{"compound": "monoclinic GeN₈Si₃Sn₂", "space_group": "#6", "method": "PBE0@PBE", "computed band-gap energy [eV]": 3.85}
{"compound": "tetragonal CoHfNiSi₂", "space_group": "#119", "system": "point defect v(Ni)×, supercell of 25 atoms", "method": "r2SCAN", "N(E) within ~0.4 eV of E_F [states/eV per atom]": 0.496, "spin polarization P close to the Fermi level [%]": 6.71, "largest on-site spin moment [μB]": 0.744}
{"compound": "(100)-oriented tetragonal O₄SiSn surface", "space_group": "#113", "system": "6.7 Å thin film", "method": "PBEsol", "VBM depth below vacuum [eV]": 7.72}
{"compound": "(010)-oriented monoclinic calcium acetylide-II surface", "system": "8.2 Å thin film", "method": "LDA", "VBM depth below vacuum [eV]": 5.32}
{"compound": "rhombohedral Cd₂ClI₃", "space_group": "#166", "system": "point defect Cdᵢ×, supercell of 24 atoms", "method": "revTPSS", "computed maximum bandgap in the neighbourhood of the Fermi energy [eV]": 1.111, "computed electronic gap between occupied and empty levels [eV]": 0.000}
{"compound": "(100)-oriented tetragonal GeSiW surface", "space_group": "#107", "system": "4.9 Å thin film", "method": "PBE", "remark": "doubtful: it includes the strain energy of another functional's geometry", "surface energy [J/m²]": 2.11}
{"compound": "orthorhombic BiMg₂", "space_group": "#38", "method": "PET-MAD-S 1.6 (machine-learned potential)", "volume per atom [A^3/atom]": 25.6}
{"compound": "orthorhombic zirconium titanate", "space_group": "#31", "method": "HSE06", "computed band-gap energy [eV]": 4.94, "measured": "ZrTiO4 (alloy, Pbcn): band gap 3.65 eV (diffuse reflectance at room temperature)"}